Benchmark for YSnF7 (P21)

### Volume
| source | value | notes |
|---|---|---|
| expt. | 14.43 Å³/atom | 293 K, diffraction |
| rev-vdW-DF2 | 14.9 Å³/atom | calculated |
| r2SCAN | 14.93 Å³/atom | calculated |
| r2SCAN0 | 14.77 Å³/atom | calculated |
| r2SCAN+rVV10 | 14.42 Å³/atom | calculated |